rhombohedral Sc3InS6 (R3) was studied in DFT (r2SCAN), where its average electron effective mass equals 0.77 m_0. Within M11, Cu2AlGaO4 (P2/m) (1 + 1 superlattice) is found to have a theoretical VBM–CBM gap of 9.49 eV. Experiment gives CuAl0.5Ga0.5O2 (alloy, R-3m) a band gap of 2.84 eV (optical absorption). Within MACE-MPA-0 (machine-learned potential), monoclinic La2Ir3NiAs2P2 (P2) (SL with (m, n) = (2, 2)) is found to have a formation energy of -0.92 eV atom⁻¹. HfZr2Pt3 (Immm) was studied in DFT (r2SCAN), where its formation energy equals -1.19 eV atom⁻¹. rhombohedral Y2CS (R3m) was studied in SCAN, where its average electron effective mass equals 0.29 m_0. YPtSiGe (C2/m) (2 + 2 superlattice) was studied in DFT (r2SCAN), where its volume equals 18.8 A^3/atom. Sc2HfZrN4 (P4/mmm) (2 + 2 superlattice) was studied in DFT (r2SCAN), where its formation energy equals -2.17 eV atom⁻¹. YHoGa4 (F-43m) (1 + 1 superlattice) was studied in r²SCAN+SOC, where its DOS within ~0.4 eV of EF equals 0.666 states/eV per atom, its largest on-site spin moment equals 3.805 Bohr magnetons and its largest single-atom μ_orb (magnitude) equals 1.145 Bohr magnetons. orthorhombic LiAuSe (Cmcm) was studied in TM, where its hole eff. mass (directional harmonic avg.) equals 0.457 m_0. Within DFT (r2SCAN), Mo2W2Ir2PtAg (Pmm2) (1 + 1 superlattice) is found to have a ρ_calc of 17.02 g cm⁻³, an avg. NN distance rNN of 2.748 Å, an a-axis lattice constant of 2.759 Å, a unit-cell edge length b of 4.476 Å, a c of 9.852 Å and an average bond length from Mo to its 12 closest atoms of 2.780 Å. Within LAK, Cs2Pb2AsP (R3m) (1 + 1 superlattice) is found to have an average electron effective mass of 0.67 m_0. Within DFT-PBEsol, orthorhombic chromium monoboride (CrB) (Cmcm) is found to have a theoretical VBM–CBM gap of 0.00 eV. Experimentally, it has a band gap of 0 eV (orthorhombic, Bf type, metallic, no gap). Within PET-OMat-S (machine-learned potential), trigonal HfZr3Ti3In (P3m1) (SL with (m, n) = (2, 2)) is found to have a volume of 20.8 A^3/atom. An atomically thin sheet of scandium(III) selenide (Sc2Se3) (2L, parallel, top-layer Se over bottom-layer Sc) was studied in rev-vdW-DF2, where its theoretical VBM–CBM gap equals 1.22 eV. Within PET-OMat-S (machine-learned potential), trigonal ZrNiCuAl (P-3m1) is found to have a stiffness matrix element C44 of 58.55 GPa, a polycrystalline Poisson's ratio ν (Hill average) of 0.298, a polycrystalline longitudinal sound velocity of 5.700 km/s, a vt (polycrystal) of 3.057 km/s and a ΘD (elastic) of 411.5 K. BaSrMg2Si2 (P4mm) was studied in DFT-PBEsol, where its formation energy equals -0.43 eV atom⁻¹. Within r²SCAN50, rhombohedral Sr2BiBr (R-3m) is found to have a theoretical VBM–CBM gap of 3.05 eV. orthorhombic CoAgCu4 (Amm2) (SL with (m, n) = (1, 1)) was studied in SCAN+rVV10, where its DOS within ~0.4 eV of EF equals 0.364 states/eV per atom, its degree of spin polarisation around EF equals -16.62 % and its largest on-site spin moment equals 1.784 Bohr magnetons. tetragonal WFePt2 (P4/mmm) was studied in DFT (r2SCAN), where its formation energy equals -0.28 eV atom⁻¹. Within MACE-MPA-0 (machine-learned potential), tetragonal ScPtPdCd (I-4m2) is found to have a stiffness matrix element C44 of 81.17 GPa, a highest Γ-point phonon frequency of the simulation cell of 205.9 cm-1, a polycrystalline Poisson's ratio ν (Hill average) of 0.336, a polycrystalline longitudinal sound velocity of 4.160 km/s, a vt (polycrystal) of 2.069 km/s and a ΘD (elastic) of 266.1 K. orthorhombic Ba4Hg3Ga (Pmm2) was studied in r²SCAN+D3(BJ)-ATM, where its DOS within ~0.4 eV of EF equals 0.822 states/eV per atom. Within vdW-DF2, trigonal Na2TiAlTe4 (P-3m1) (SL with (m, n) = (2, 2)) is found to have a formation energy of -0.73 eV atom⁻¹. Within DFT-PBEsol, tetragonal Cu2PdAuSn2 (P4/nmm) (SL with (m, n) = (2, 2)) is found to have a DOS within ~0.4 eV of EF of 0.326 states/eV per atom. Within DFT-PBEsol, tetragonal YZnAsO (P4/nmm) is found to have a median optical transition energy of 3.965 eV.